We ran DFT-PBEsol on W_Sn in perovskite barium metastannate (1 in every 8 substituted) and found that its theoretical widest gap near the Fermi level is 0.936 eV and its theoretical gap between filled and empty levels is 0.000 eV. Experimentally, undoped BaSnO3 (cubic perovskite, Pm-3m) has a band gap of 3.17 eV (single crystal, 5 K, optical absorption).

When CaPtSi in P2₁/c is calculated with DFT (r2SCAN), the shortest distance between two atoms is 2.356 Å.

When a (100)-oriented surface of Cu₂HgSiS₄ in I-42m (8.1 Å thin film) is calculated with HSEsol+SOC, the work function is 6.3 eV.

When a two-dimensional (2D) nanosheet of beta-tellurium(I) iodide (1 layer thick) is calculated with vdW-DF3-opt1, the theoretical band gap is 1.1 eV. Experiment gives bulk TeI (β, C2/m) a band gap of 0.78 eV (single crystal, thermal gap from conductivity, electrical conductivity vs temperature).

When W_Lu in zircon lutetium vanadate (16.7% W-doped) is calculated with DSH (remark: doubtful), the theoretical widest gap near the Fermi level is 3.478 eV. When undoped LuVO4 (I41/amd) is measured, the band gap is 3.8 eV (single crystal).

When Sb substituting for Po (site 2 of 2) in Cs3PoSe in P-6 (1 in 6) is calculated with DFT (r2SCAN) (remark: doubtful: the cell may not be fully relaxed), the lattice constant a is 9.854 Å and the lattice constant c is 6.050 Å.

When a (11-20)-oriented surface of BaRu₂O₆ in P-31m (7.9 Å thin film) is calculated with hybrid DFT (HSE06) (remark: doubtful: this k-mesh is coarse for a metal), the work function is 5.3 eV.

When Hf_Zn in chalcopyrite zinc tin diarsenide (1 in every 8 substituted) is calculated with DFT (LDA), the theoretical gap between filled and empty levels is 0.000 eV.

We ran HSEsol on a (110)-oriented surface of VW₈ in I4/mmm (13.3 Å thin film) (remark: doubtful) and found that its density of states within about 0.2 eV of the Fermi level is 0.483 states/eV per atom.

When Hf₄AlGaN₂ in P2/m is calculated with PET-OMat-S (machine-learned potential), the volume is 16 Å³/atom.

We ran DFT-PBEsol on neutral V_Pd (next to 2 Cu, 6 In and 6 Pd) in Pd₆CuIn₅ in C2/m (24-atom host supercell) and found that its density of states within about 0.4 eV of the Fermi level is 0.376 states/eV per atom.

We ran DFT (r2SCAN) on a (100)-oriented surface of Pt₈Ge in I4/mmm (8.3 Å thin film) and found that its theoretical band gap is 0.0 eV.

When FeCo₆Ga₅ in Cmmm is calculated with PBEsol+DMFT, the largest lasting moment of a d shell in the paramagnet is 2.556 μB and the largest instantaneous moment of a d shell is 2.760 μB.

We ran DFT (LDA) on Al_Cd in CuCd₂GaTe₄ in I-42m (1 in every 8 substituted) and found that its theoretical widest gap near the Fermi level is 0.222 eV and its theoretical gap between filled and empty levels is 0.000 eV.

When neutral V_Sb in Li₂PdSb in F-43m (32-atom host supercell) is calculated with WC, the density of states within about 0.4 eV of the Fermi level is 0.326 states/eV per atom.

When neutral Ga_In (site 2 of 3) in ScIn₆GaN₈ in C2/m (32-atom supercell, referenced to the pure elements) is calculated with hybrid DFT (HSE06) (remark: doubtful: it includes the strain energy of another functional's geometry), the defect formation energy is -0.3 eV.

We ran HISS on MgI2 in R-3m and found that its mean electron mass is 0.54 m_e.

We ran hybrid DFT (HSE06) on Bi_Te in Cu₃VS₃Te in R3m (1 in every 4 substituted) and found that its theoretical widest gap near the Fermi level is 1.196 eV and its theoretical gap between filled and empty levels is 0.000 eV.

When Hf3WC4 in C2/m is calculated with DFT-PBEsol, the bulk modulus is 285 GPa.

When Mo_Ge in Ge₂As₂Te₅ in P-3m1 (1 in every 8 substituted) is calculated with DFT (r2SCAN) (remark: doubtful: the moment doesn't fit the electron count, so bands are partly filled on this k-mesh), the net spin moment of the cell is 3.555 μB and the largest spin moment on one atom is 2.317 μB.

We ran DFT-PBEsol on Ru₃Co₂Al₅ in P2/m and found that its energy of formation is -0.6 eV/atom.

We ran hybrid DFT (HSE06) on Se substituting for S in Pd2AgS3 in P-3m1 (1 in 18) (remark: doubtful: it includes the strain energy of another functional's geometry) and found that its substitution energy is -0.1 eV.

When PtRh₃Al₄ in Im-3m is calculated with DFT (r2SCAN), the density is 9.398 g/cm³, the mean distance to the nearest neighbour is 2.599 Å, the lattice constant a is 6.002 Å, the mean distance from Rh to its 8 nearest neighbours is 2.599 Å and the mean distance from Pt to its 8 nearest neighbours is 2.599 Å.

When a (100)-oriented surface of Sc₃Pd₂ in P4/mbm (10.9 Å thin film) is calculated with PET-MAD-S 1.6 (machine-learned potential), the surface energy is 1.6 J/m2.

We ran r2SCAN+rVV10 on Ta_Ge in chalcopyrite zinc germanium diarsenide in I-42d (1 in every 8 substituted) and found that its net spin moment of the cell is 1 μB and its largest spin moment on one atom is 0.513 μB.

We ran DFT-PBEsol on F_O (next to 6 Sr) in Sr₃CaO₄ in Pm-3m (1 in every 16 substituted) (remark: doubtful: the moment doesn't fit the electron count, so bands are partly filled on this k-mesh) and found that its net spin moment of the cell is 0.778 μB and its largest spin moment on one atom is 0.025 μB.

When P_S in stannous sulfide in P2₁/m (1 in every 16 substituted) is calculated with DFT (r2SCAN) (remark: doubtful: it includes the strain energy of another functional's geometry), the substitution energy is 1.6 eV.

When a (110)-oriented surface of CrFeCoGa in F-43m (8.0 Å thin film) is calculated with HISS, the theoretical band gap is 0.0 eV.

When divanadium pentoxide in Cc is calculated with DFT (r2SCAN), the lattice constant a is 7.334 Å, the lattice constant b is 7.412 Å and the lattice constant c is 8.891 Å.

We ran MACE-MPA-0+D3(BJ) (machine-learned potential) on Sb₄SeTe₅ in P2/m and found that its bulk modulus is 36 GPa.

When Au_Si (6-fold site) in BaSi₄O₉ in P-6c2 (1 in every 8 substituted) is calculated with DFT (LDA) (remark: doubtful: it includes the strain energy of another functional's geometry), the substitution energy is 10.6 eV.

We ran AM05 on Li2Ga2Se3S in C2 (remark: doubtful: it includes the strain energy of another functional's geometry) and found that its energy of formation is -0.9 eV/atom.